OFR2 predicts that B19 WIr (+1.2% axial strain in the [001] direction) (remark: doubtful) has a mean Fermi velocity ⟨v_F⟩ of 5.303 10⁵ m/s.
BEEF-vdW gives Cd₃SnSi₂O₈ in C2/m a median optical transition energy of 6.654 eV.
PET-OMat-S (machine-learned potential) gives FePdNi intermetallic in Ama2 a θ_D from elastic constants of 309.0 K.
PBEsol+D3 gives SiBr₃ in R3̄ an average volume per atom of 32 Å3/atom. In the lab, SiBr3 (C2/m) shows a volume of 33.76 Å³/atom (173 K, diffraction).
DFT (r2SCAN) predicts that antifluorite Rb₂O in Fm3̄m has a bulk elastic modulus of 28 GPa.
rMS-RPBEl predicts that In₃GaPAs₃ in P3m1 (+1.5% equibiaxial strain in (0001)) has an average volume per atom of 28 Å3/atom.
AM05 gives Cd₅Hg₂Se₇ (cadmium mercury selenide) in R3m (remark: doubtful: it includes the strain energy of another functional's geometry) a formation enthalpy of -0.5 eV atom⁻¹.
CHGNet 0.3.0 (machine-learned potential) gives C40 TaSi₂ in P6₄22 (+0.75% equibiaxial strain in (0001)) an E_strain of 0.790 meV per atom and a ⟨σ_∥⟩ (tension positive) of 1.157 GPa.
DFT (r2SCAN) gives Cd₂CoHgTe₄ (cadmium cobalt mercury telluride) in Pmm2 an average electron effective mass of 0.83 m_e.
hybrid DFT (HSE06) gives CaAl₂Te₄ (calcium aluminum telluride) in P4̄2m a calculated electronic band gap of 2.0 eV.
TM predicts that Y₂W intermetallic in I4/mmm (under 8 GPa pressure) has an average volume per atom of 23 Å3/atom.
DFT-PBEsol predicts that PbZnSe₂ (lead zinc selenide) in P4/mmm has a formation enthalpy of -0.3 eV atom⁻¹.